Computed values

Lu1 Mo1 O3 in P-1 | r²SCAN | volume 12 Å³/atom
Al1 C1 Mn2 in P63/mmc | GGA-PBEsol | volume 11 Å³/atom
Bi2 Mo1 O5 in C2/m | r2SCAN+rVV10 | volume 15 Å³/atom
alphaII-vanadyl phosphate | r2SCAN+rVV10 | volume 11 Å³/atom [experiment: VO(PO4) (Pnma): volume = 11.87 Å³/atom (diffraction)]
As3 Mn2 Na1 Sr2 in Cmcm | r²SCAN | volume 24 Å³/atom
CaZn2CoTe4 in Pmn21 | r²SCAN | volume 32 Å³/atom
Bi2 Ir1 O7 in Pc | r2SCAN+rVV10 | volume 14 Å³/atom
B6 Ce1 Re1 Ru1 in Imm2 | r²SCAN | volume 10 Å³/atom
ordered Hf0.5Zr0.5O2 in P-4m2 | HSE | volume 11 Å³/atom
As1 Cs1 Mn4 S3 in Cmcm | HSE | volume 25 Å³/atom
Fe1 Li1 Te4 Zn2 in I-42m | r2SCAN+rVV10 | volume 28 Å³/atom
Ca1 Cu1 S2 Sn1 in Pm | r²SCAN | volume 22 Å³/atom
Al1 Mn1 Si2 Y1 in P-3m1 | r²SCAN | volume 20 Å³/atom
Ag1 Au2 P5 Ti1 in Pmmm | r2SCAN+rVV10 | volume 18 Å³/atom
Mg1 Mn3 Ni3 Rh1 in R-3m | r²SCAN | volume 13 Å³/atom
Bi1 In2 V9 in P-3c1 | r²SCAN | volume 16 Å³/atom
Li1 Mo2 O4 in Cc | r2SCAN+U | volume 12 Å³/atom
O7 Sr1 W2 in Cmc21 | r²SCAN | volume 14 Å³/atom
Ba1 O6 U2 in Fm-3m | r2SCAN+U | volume 18 Å³/atom
Fe1 P1 Sc1 in Pnma | r²SCAN | volume 14 Å³/atom
Al1 Ni3 Si2 in P6/mmm | r²SCAN | volume 13 Å³/atom
Nb2B3S in P-3m1 | r²SCAN | volume 12 Å³/atom
Sr5GeP2 in P21/c | r²SCAN | volume 32 Å³/atom
O5 Sn1 V2 in C2/c | r2SCAN+U | volume 11 Å³/atom